Calculated properties

According to LAK, trigonal Ge2SiC in P3m1 (at p = 4 GPa) has a density of states within about 0.2 eV of the Fermi level of 0.217 states/eV per atom.

At the GFN1-xTB (tight binding) level, monoclinic CoPtNi2Si4 in Pm (uniaxial [001] strain of -1%) (remark: doubtful: it relaxed to a cell whose proportions differ from the given one's by over 8%) shows an energy relative to the unstrained cell of 0.416 meV/atom and a uniaxial stress, positive in tension of -1.021 GPa.

According to PW91, tetragonal LiLuO2 in I41/amd has a volume of 12.2 Å³/atom.

When unstrained NiAl (Pm-3m) is measured, the density is 5.86 g/cm³. According to PBE, B2 NiAl in Pm-3m (uniaxial [110] strain of -2%) has a density of 5.918 g/cm³, a mean distance to the nearest neighbour of 2.486 Å, a shortest distance from Ni to its first shell of neighbours of 2.486 Å, a longest distance from Ni to its first shell of neighbours of 2.514 Å and a mean transverse strain of 0.615 %.

At the LDA level, a 2D sheet of GeS (biaxial in-plane strain ε = -2.4%) shows an ionization energy of 5.46 eV.

At the PBEsol level, trigonal ordered In0.5Al0.5N in P3m1 (ε_biax = +1.6% in the (0001) plane) shows a volume of 13.2 Å³/atom.

According to PBE+D3(BJ), rhombohedral CdCl2 in R-3m ((0001) biaxial strain, ε_∥ = +2%, ε_⊥ = 0) (remark: without LO-TO splitting) has a highest zone-center phonon frequency of 213 cm-1.

At the PET-MAD-S 1.6 (machine-learned potential) level, monoclinic ordered Zr0.25Ti0.75Si in Pm shows a formation energy of -0.83 eV/atom.

At the PBE+D3(BJ) level, triclinic Re3S4Cl in P-1 ((001) biaxial strain, ε_∥ = +3%, ε_⊥ = 0) shows a calculated band gap of 1.33 eV.

According to SevenNet-l3i5 (machine-learned potential), tetragonal ZnSn4S5 in I4/mmm has a lowest optical phonon at the zone centre (negative if imaginary) of -124.0 cm⁻¹.

At the PET-OMat-S (machine-learned potential) level, rhombohedral PbSnS2 in R-3m (remark: without LO-TO splitting) shows a highest zone-center phonon frequency of 220 cm-1.

At the PBEsol level, tetragonal ordered Sc0.4In0.2Al0.4N in I4/mmm (uniaxial [001] strain of +2%) shows a volume of 10.6 Å³/atom.

According to PBE, orthorhombic ordered Cd0.5Zn0.5S0.5Se0.5 in Pmm2 (ε_biax = +1.6% in the (001) plane) has a mean electron effective mass of 0.10 m_e.

According to PBEsol, hexagonal NaSmNi4Si2 in P-6m2 has a formation energy of -0.40 eV/atom.

According to LDA, tetragonal Ag2PdH4 in I4/mmm has a density of states within about 0.2 eV of the Fermi level of 0.060 states/eV per atom.

According to MS2, MnGa2SiO6 in P-6m2 has a density of states within about 0.2 eV of the Fermi level of 0.089 states/eV per atom, a spin polarisation near the Fermi level of 20.75 % and a largest spin moment on one atom of 4.200 μB.

At the MACE-MPA-0 (machine-learned potential) level, tetragonal Zn2HgSeTe2 in I-4m2 shows a formation energy of -0.42 eV/atom.

At the PBE+U level, triclinic Ca3CoNb2O9 in P1 shows a formation energy of -3.01 eV/atom.

According to r2SCAN+D3(BJ), rhombohedral BiSbSe2Te in R3m has a volume of 29.8 Å³/atom.

At the rigid-ion Morse (force field) level, orthorhombic ZrSiO4 in Cmmm (at p = 6 GPa) shows a lowest optical phonon at the zone centre (negative if imaginary) of -248.6 cm⁻¹.

Experiment gives Bi (R-3m) at ambient pressure a volume of 34.99 Å³/atom (4 K, diffraction). At the optB88-vdW level, tetragonal Bi in P4/nmm (at p = 1 GPa) shows a volume of 34.3 Å³/atom.

In the lab, unstrained NaBF4 (Cmcm) shows a volume of 12.11 Å³/atom (diffraction). According to PET-OMat-S (machine-learned potential), ferruccite (NaBF4) in Cmcm (-1% biaxial strain in the (001) plane) has a volume of 12.4 Å³/atom.

As measured, BN (hexagonal (layered), P63/mmc) has a smallest direct gap of 6.42 eV (film, 300 K, photocurrent excitation spectroscopy). According to GW (G0W0 from PBE), BN in P-6m2 (started as P-6m2) has a calculated smallest direct gap of 5.875 eV.

At the HSEsol level, tetragonal CuO in P42/mmc (with the lattice vectors of AgO) shows a calculated band gap of 0.00 eV.

According to r2SCAN, W3Mo5N8 in C2/m has a shortest distance from W to its first shell of neighbours of 2.153 Å and a longest distance from W to its first shell of neighbours of 2.191 Å.

According to PET-MAD-S 1.6 (machine-learned potential), Ta2Nb3VN6 in P3m1 (remark: without LO-TO splitting) has a highest zone-center phonon frequency of 804 cm-1.

At the GFN1-xTB (tight binding) level, IrCo4Si10 in I4/mmm shows a shear modulus (Hill average) of 39.47 GPa, a Young's modulus (Hill average) of 109.8 GPa, an elastic constant C11 of 224.8 GPa, an elastic constant C12 of 125.9 GPa, an elastic constant C13 of 153.0 GPa and an elastic constant C33 of 191.6 GPa.

At the PBEsol level, hexagonal CoCu in P-6m2 (uniaxial [11-20] strain of -0.8%) (remark: doubtful) shows a uniaxial stress, positive in tension of -1.772 GPa.

According to PBEsol, cubic NdGa3 in Pm-3m has a density of states within about 0.4 eV of the Fermi level of 1.618 states/eV per atom and a largest spin moment on one atom of 3.004 μB.

According to PBE, a 2D sheet of BSb has an electron affinity of 4.15 eV.

At the PBE level, trigonal ordered Sn0.2Si0.8C in P3m1 (at p = 1.5 GPa) shows a volume of 11.5 Å³/atom.

At the PBE+D3(BJ) level, rhombohedral InBi3Te3 in R3m (ε_biax = +3% in the (0001) plane) shows a volume of 32.8 Å³/atom.